r2SCAN gives As2CuPd8 (Cm) an electrons per atom (filled shells, Pd 4d) of 9.3, a band centre from the Fermi level (filled shells, Pd 4d) of -2.84 eV, an electrons per atom (filled shells, Cu 3d) of 9.8, a band centre from the Fermi level (filled shells, Cu 3d) of -1.91 eV, an electrons per atom (filled shells, As 4s) of 1.6 and a band centre from the Fermi level (filled shells, As 4s) of -12.14 eV.
r²SCAN+rVV10 predicts that orthorhombic Se2Si has a gap slope with pressure of -241 meV/GPa, a computed gap slope with log volume of 2.86 eV, a computed least direct gap slope with log volume of 1.55 eV and a hydrostatic bulk modulus of 11.9 GPa.
r²SCAN+rVV10 predicts that Cd2P3SbSn2 (C2) has a band centre from the valence band top (filled shells, Sb 5s) of -9.03 eV, an electrons per atom (filled shells, Sb 5p) of 3.9, a band centre from the valence band top (filled shells, Sb 5p) of -2.17 eV, an electrons per atom (filled shells, P 3p) of 4.1 and a band centre from the valence band top (filled shells, P 3p) of -2.79 eV.
r2SCAN gives Hf2MoIr (Fm-3m) a nearest neighbours (Hf–Ir) of 2.83 Å and a nearest neighbours (Hf–Mo) of 2.83 Å.
r2SCAN predicts that Hf2SnTi3 (Fmmm) has an energy of formation of -0.2 eV/atom.
r2SCAN predicts that AuCuSn2Sr (I-4m2) has a quadrupole coupling size (Cu) of 4.82 MHz, a highest NQR line (Cu) of 2.41 MHz, a field gradient Vzz (Sn) of 9.26 ×10²¹ V/m² and a field gradient's asymmetry (Sn) of 0.42.
r²SCAN+rVV10 predicts that AuNaTe (P63/mmc) has a volume of 26 Å³/atom. As measured, it has a volume of 25.54 Å³/atom (diffraction).
r²SCAN+rVV10 shifted to the HSE06 gap predicts that Ba3Hf2Se7 (I4/mmm) has a refractive index at 589 nm (across c) of 3.35 and a refractive index at 589 nm (along c) of 3.42.